First-principles data

* tetragonal ordered Hf0.75Zr0.25O2 in I-42m: LAK (remark: doubtful) hole mass (harmonic mean over directions) 1.302 m_e
* tetragonal Mg2Sc2Ti in I4/mmm, +2.25% shear deformation between [001] and [110]: HSE06 density of states within about 0.2 eV of the Fermi level 0.381 states/eV per atom
* trigonal ordered Rb0.5Na2.5As in P3m1: MACE-MPA-0 (machine-learned potential) volume 29.5 Å³ per atom
* monoclinic Li3VO4 in P2/c: HSE06 lattice constant a 5.002 Å, lattice constant b 5.809 Å, lattice constant c 4.882 Å, density 3.359 g/cm³, mean distance to the nearest neighbour 1.857 Å, β of the conventional cell 108.9 °
* TiW2 in P63/mmc: r2SCAN bulk modulus 226 GPa
* B1 CdO: HSE06 volume 13.2 Å³ per atom [lab value: volume 12.94 Å³/atom (diffraction)]
* tetragonal Ca2NiO4 in I4/mmm, spins antiparallel between neighbouring (110) planes: PBEsol volume 11.2 Å³ per atom
* CoPt3Ni2Si3 in Imm2: HSE06 (remark: doubtful: it includes the strain energy of another functional's geometry) energy of formation -0.17 eV per atom